Simulation summary

Q: What does PBEsol give for 4H-ZnS (space group No. 186) (-1.5% biaxial strain in the (0001) plane)?
A: The calculated band gap Eg is 2.13 eV.
When unstrained ZnS (4H, P63mc) is measured, the band gap is 3.85 eV.

Task: estimate the r2SCAN+D4+SOC result for Cs2 I3 Rb1 (space group No. 139).
Answer: calculated band gap Eg 4.07 eV

Task: estimate the LAK result for Ba2AsTaO6 (space group P4/mmm) (on the lattice of Ba2SbTaO6).
Answer: calculated band gap Eg 0.00 eV

Q: What does GW (G0W0@PBE) give for Rb3HI2 (space group P4/mmm)?
A: The calculated band gap Eg is 5.26 eV.

Task: estimate the HSE06@PBE result for Bi1 Sb1 Te3 (space group No. 156) (at 0.5 GPa).
Answer: calculated band gap Eg 0.47 eV

Q: What does PBE give for Al4 Ga1 N6 Y1 (space group No. 156)?
A: The calculated band gap Eg is 2.61 eV.

Task: estimate the PBE result for ordered Sn0.25Si0.75 (space group No. 115).
Answer: calculated band gap Eg 0.23 eV

Q: What does HSE06 give for ZrTiO4 (space group P-4m2) (at 12 GPa)?
A: The calculated band gap Eg is 3.98 eV.
Experimentally, ZrTiO4 (alloy, Pbcn) at ambient pressure has a band gap of 3.65 eV (diffuse reflectance at room temperature).

Q: What does HSE06 give for Cr1 Li1 Na1 O4 (space group No. 63) (+6.75% shear strain between [001] and [100])?
A: The calculated band gap Eg is 3.96 eV.

Q: What does MS2 give for beta-InSe (space group No. 194)?
A: The calculated band gap Eg is 0.73 eV.
In the lab, InSe (P63/mmc) shows a band gap of 1.34 eV (as the energy of the lowest free exciton, at 17 K, by optical absorption, on a single crystal).

Q: What does PBE give for Na2H2OS (space group Pm)?
A: The calculated band gap Eg is 2.91 eV.

Task: estimate the HSE06@PBE result for Mg1 O3 Zn2 (space group No. 164) (+4.5% biaxial strain in the (0001) plane).
Answer: calculated band gap Eg 3.32 eV
Experimentally, Mg1 O3 Zn2 (alloy, P63mc) has a band gap of 3.99 eV (film, optical transmission).

Task: estimate the PBEsol result for CuTaSe3 (space group Amm2).
Answer: calculated band gap Eg 0.00 eV

Task: estimate the LDA result for ordered Cd0.25Zn0.75O (space group No. 8).
Answer: calculated band gap Eg 0.27 eV
As measured, Cd0.25Zn0.75O (alloy, P63mc) has a band gap of 2.46 eV (film, near-band-edge luminescence).

Q: What does PBEsol give for C1 Mn1 Nb1 (space group No. 30) (+1.2% uniaxial strain along [001])?
A: The calculated band gap Eg is 0.00 eV.

Q: What does r2SCAN+D3(BJ) give for a sheet of SbP (+3% biaxial strain in its plane)?
A: The calculated band gap Eg is 0.51 eV.

Q: What does HSE06@PBE give for Bi1 Ge1 S7 Sb3 (space group No. 156)?
A: The calculated band gap Eg is 0.80 eV.

Task: estimate the HSE06@PBE result for HfWO5 (space group I4mm).
Answer: calculated band gap Eg 3.30 eV

Q: What does WC give for B2 Ir2 Zn1 (space group No. 139)?
A: The calculated band gap Eg is 0.00 eV.

Q: What does B3LYP give for CsCl-type CsAu?
A: The calculated band gap Eg is 1.95 eV.
In the lab, it shows a band gap of 2.5 eV.

Q: What does PBEsol give for Ag1 F6 Sn1 (space group No. 2) (+3% biaxial strain in the (001) plane)?
A: The calculated band gap Eg is 0.00 eV.

Task: estimate the HSE06@PBE result for AlBN2 (space group P3m1) (+2.25% shear strain between [1-100] and [11-20]).
Answer: calculated band gap Eg 5.54 eV

Task: estimate the PBEsol result for ferroelectric orthorhombic ZrO2 (+1.2% uniaxial strain along [001]).
Answer: calculated band gap Eg 3.81 eV
As measured, ZrO2 (phase not stated) has a band gap of 5.8 eV (gate oxide).

Task: estimate the HSE06 result for Al2 Lu1 O6 Sc1 (space group No. 44).
Answer: calculated band gap Eg 5.63 eV